First-principles data

At the PBEsol level, ordered BaZr0.5Ti0.5O3 (space group P4mm) (started as Cm) (remark: without LO-TO splitting) shows a highest phonon wavenumber at q = 0 (without LO–TO splitting) of 747 1/cm. At the PBEsol level, Ag5In3Sb4 (space group Pmm2) (-1.6% biaxial strain in the (001) plane) shows an electronic DOS in a window of about ±0.4 eV centered on the Fermi energy of 0.383 states/eV per atom, an E(ε) − E(0) of 3.023 meV/atom and an average in-plane stress (tensile positive) of -1.207 GPa. According to MACE-MPA-0 (machine-learned potential), CaAgAs (space group P63/mmc) has a lowest optical phonon frequency at Γ (imaginary shown as negative) of -46.10 1/cm. According to PET-OMat-S (machine-learned potential), tantalum mononitride (space group I4_1md) (-0.5% biaxial strain in the (110) plane) has an atomic volume of 10.9 A^3/atom. In the lab, unstrained TaN (P6/mmm) shows a volume of 11.28 Å³/atom (diffraction). According to Tersoff (force field), 19H-silicon carbide (-0.5% biaxial strain in the (10-10) plane) has an atomic volume of 10.0 A^3/atom. In the lab, unstrained SiC (P3m1) shows a volume of 10.34 Å³/atom (diffraction). At the PBEsol level, Cu2CdSiO4 (space group P-3m1) (on the lattice of Cu2ZnSiO4) shows an electronic DOS in a window of about ±0.2 eV centered on the Fermi energy of 0.364 states/eV per atom and a maximum atom-resolved spin moment of 0.000 μB. At the HSE06@PBE level, WSSe (space group P3m1) shows a calculated minimum direct energy gap of 1.528 eV. In the lab, WSSe (alloy, P63/mmc) shows an optical gap of 1.77 eV (1 layer, micro-photoluminescence peak). According to LAK, ordered Ta0.4Nb0.6C (space group Immm) (remark: doubtful) has an electronic DOS in a window of about ±0.2 eV centered on the Fermi energy of 0.322 states/eV per atom. At the SCAN level, antifluorite magnesium stannide (space group Fm-3m) (at 3 GPa) shows an atomic volume of 24.3 A^3/atom. In the lab, Mg2Sn (Fm-3m) at ambient pressure shows a volume of 25.80 Å³/atom (diffraction). At the PBE level, ordered Sn0.125Ge0.875 (space group P-43m) shows an atomic volume of 25.4 A^3/atom. At the PBE level, ordered Na0.5Li0.5Cl0.5I0.5 (space group R3m) shows an a of 4.159 Å, a cell length c of 20.43 Å, a theoretical density of 3.130 g/cm³, a mean nearest-neighbour distance of 2.855 Å, a shortest bond length from Cl to its first coordination sphere of 2.827 Å and a maximum first-shell bond length around chlorine of 2.847 Å. According to LDA, PbSnPF (space group Amm2) has an atomic volume of 21.2 A^3/atom. According to WC, ordered Ga0.5Al1.5O3 (space group R-3) (R-3 order with 12% unlike pairs) (remark: doubtful: it includes the strain energy of another functional's geometry) has a formation energy per atom of -2.84 eV per atom. According to MACE-MPA-0 (machine-learned potential), Sc2RuBiO6 (space group R3) (remark: without LO-TO splitting) has a highest phonon wavenumber at q = 0 (without LO–TO splitting) of 547 1/cm. According to PBE, SrFePt (space group Imma) (+1.2% uniaxial strain along [100]) has an electronic DOS in a window of about ±0.2 eV centered on the Fermi energy of 0.724 states/eV per atom, a spin polarisation in the vicinity of the Fermi level of -58.48 % and a maximum atom-resolved spin moment of 2.828 μB. According to SevenNet-0 (machine-learned potential), PbZnS2 (space group P-6m2) (remark: doubtful: it includes the strain energy of another functional's geometry) has a formation energy per atom of -0.46 eV per atom. At the r2SCAN level, ZrNb2N3 (space group Immm) (+2.4% biaxial strain in the (100) plane, other dimensions held) shows an electronic DOS in a window of about ±0.2 eV centered on the Fermi energy of 0.375 states/eV per atom. At the PBE+U level, Cr4PbO8 (space group R-3m) shows a calculated band gap on the k-point mesh, which may exceed the true gap (0 if below 0.1 eV) of 0.00 eV. According to EAM (force field), body-centered cubic elemental silver has an atomic volume of 17.7 A^3/atom. Experimentally, Ag (Fm-3m) has a volume of 17.06 Å³/atom (diffraction). According to PBEsol, MnRhAsBi (space group P3m1) has a total magnetic moment per atom of 0.98 Bohr magnetons per atom. At the MACE-MPA-0 (machine-learned potential) level, InGaS3 (space group R-3) (+1.5% uniaxial strain along [0001], other dimensions held) shows an E(ε) − E(0) of 1.768 meV/atom and a tension-positive uniaxial stress of 1.815 GPa. According to PBE, BaPt2Ni2As6 (space group C2/c) has an atomic volume of 19.4 A^3/atom. According to HSE03, alpha-PbO2-type stannic oxide (-1.5% uniaxial strain along [100]) has a calculated bandgap energy of 2.85 eV. In experiments on SnO2 (Pbcn), the band gap is 3.74 eV (film, optical transmission). At the PBE level, elpasolite Rb2KGaF6 (space group Fm-3m) shows an atomic volume of 18.0 A^3/atom.